Computed values

At the PET-OMAD-S+D3(BJ) (machine-learned potential) level, tribromofluoromethane (space group No. 62) (at 6 GPa) shows a lowest optical-branch frequency at the BZ center (negative for an imaginary mode) of 42.94 cm^-1.
At the PET-OMat-S (machine-learned potential) level, LuCrO4 (space group No. 15) shows a volume per atom of 11.5 A^3/atom. Measurements on LuCrO4 (I41/amd) find a volume of 12.71 Å³/atom (diffraction).
At the DFT-r2SCAN level, Sc2TaN3O (space group No. 71) (remark: doubtful) shows a hole eff. mass (directional harmonic avg.) of 0.628 m₀.
At the rVV10 level, C18H10Cl2As2O4 (space group No. 14) shows a heat of formation of -0.19 eV atom⁻¹.
At the AM05 level, InCu2Sb (space group No. 123) (remark: doubtful: it includes the strain energy of another functional's geometry) shows a heat of formation of 0.23 eV atom⁻¹.
At the SevenNet-0 (machine-learned potential) level, AgIn2Bi (space group R3m) shows a polycrystalline shear modulus in the Voigt-Reuss-Hill approximation of 3.74 GPa, a polycrystalline Young's modulus (Hill) of 10.90 GPa, a second-order elastic constant C11 of 46.11 GPa, a second-order elastic constant C12 of 39.06 GPa, a second-order elastic constant C13 of 40.46 GPa and a second-order elastic constant C33 of 48.63 GPa.
At the DFT-r2SCAN level, Cd6S2SeTe3 (space group No. 156) (-0.8% biaxial strain in the (10-10) plane) shows a theoretical band gap of 0.42 eV.
According to r2SCAN+SOC, IrPtAg2Al4 (space group No. 99) (-1.5% uniaxial strain along [100]) has an electronic density of states near the Fermi level (within about 0.2 eV) of 0.268 states/eV per atom, a strain-induced change in total energy of 1.696 meV/atom and an axial stress under uniaxial loading (tensile positive) of -2.301 GPa.
At the DFT-r2SCAN level, ordered Ba0.5Sr0.5Cl2 (space group No. 123) (+1.6% biaxial strain in the (110) plane) shows a volume per atom of 31.4 A^3/atom.
According to DFT-r2SCAN, CaPt4O8 (space group R-3m) has a theoretical band gap of 0.00 eV.
According to PET-OMat-S (machine-learned potential), Mo3Co2Ni (space group P-6m2) has a heat of formation of 0.18 eV atom⁻¹.
According to MACE-MPA-0 (machine-learned potential), Lu2RuIr (space group Fm-3m) has a longitudinal wave velocity of the polycrystalline aggregate of 3.916 km/s, a S-wave velocity of the polycrystalline material of 2.095 km/s and an elastic-constant Debye temperature TD of 263.4 K.
At the BLYP level, KLaSn2O6 (space group P4/mmm) (remark: doubtful: it includes the strain energy of another functional's geometry) shows a heat of formation of -1.98 eV atom⁻¹.
At the LDA+U level, a sheet of WCrO6 (on the lattice of WMoO6) (remark: doubtful) shows an EA of 8.30 eV.
At the r2SCAN+D3(BJ) level, methane (space group No. 217) (remark: without LO-TO splitting) shows a highest-frequency Γ mode without LO–TO splitting of 3151 cm^-1.
At the HSEsol+SOC level, Cd4Sb2Se (space group No. 139) shows an electronic density of states near the Fermi level (within about 0.2 eV) of 0.312 states/eV per atom.
At the DFT (LDA) level, TaCoSi (space group No. 216) (on the lattice of WCoSi) shows a largest local magnetic moment (spin contribution) of 0.000 Bohr magnetons.
At the GW (G0W0 from PBE) level, C14H14N4O4 (space group No. 2) (at 0.5 GPa) shows a theoretical direct band gap of 4.198 eV.
At the MACE-MPA-0 (machine-learned potential) level, Hg2MnPN4 (space group No. 42) (remark: doubtful: it relaxed to a cell whose proportions differ from the given one's by over 8%) shows a heat of formation of 0.27 eV atom⁻¹.
According to BEEF-vdW, BaSrHgGe (space group F-43m) has a volume per atom of 33.4 A^3/atom.
At the MACE-MPA-0 (machine-learned potential) level, uranium diantimonide (space group No. 129) shows a volume per atom of 26.8 A^3/atom. Measurements on it find a volume of 26.59 Å³/atom (diffraction).
At the MACE-MPA-0 (machine-learned potential) level, CoPdSi2 (space group No. 4) shows a compression modulus of 197 GPa.
According to DFT-PBEsol, Sn6Si3C (space group No. 160) has a volume per atom of 26.1 A^3/atom.
At the PET-MAD-S 1.6 (machine-learned potential) level, SrB2S4 (space group No. 148) shows a polycrystalline shear modulus in the Voigt-Reuss-Hill approximation of 10.64 GPa, a polycrystalline Young's modulus (Hill) of 28.49 GPa, a second-order elastic constant C11 of 77.43 GPa, a second-order elastic constant C12 of 37.37 GPa, a second-order elastic constant C13 of 11.21 GPa and a second-order elastic constant C33 of 30.94 GPa.
According to rVV10, C12H12N2Te2 (space group No. 2) has a hole eff. mass (directional harmonic avg.) of 1.100 m₀.
At the DFT-r2SCAN level, Sr3Zn (space group P4/mmm) (+1% biaxial strain in the (001) plane) shows an electronic density of states near the Fermi level (within about 0.2 eV) of 0.953 states/eV per atom, an average electron speed at the Fermi level of 3.494 10⁵ m/s, a strain-induced change in total energy of 0.750 meV/atom and an average in-plane stress (tensile positive) of 0.284 GPa.
According to DFT-PBEsol, Cd3PbTe4 (space group Pm-3m) has a compression modulus of 53 GPa.
At the DFT (LDA) level, Mg3Cu3Bi4 (space group No. 215) (remark: doubtful: it includes the strain energy of another functional's geometry) shows a heat of formation of 0.16 eV atom⁻¹.
According to MACE-MPA-0+D3(BJ) (machine-learned potential), ordered Hf0.5Ti0.5NiSi (space group No. 160) has a heat of formation of -0.77 eV atom⁻¹.
At the DFT-r2SCAN level, NiCu4Al2 (space group No. 166) shows an electronic density of states near the Fermi level (within about 0.2 eV) of 0.356 states/eV per atom.
According to DFT-r2SCAN, Ti5VFe6 (space group Immm) (remark: doubtful) has an electronic density of states near the Fermi level (within about 0.4 eV) of 0.529 states/eV per atom, a spin polarisation of the electronic states near the Fermi level of 47.17 % and a largest local magnetic moment (spin contribution) of 0.890 Bohr magnetons.
According to PET-OMat-S (machine-learned potential), Cd2HgS3 (space group No. 9) has a compression modulus of 52 GPa.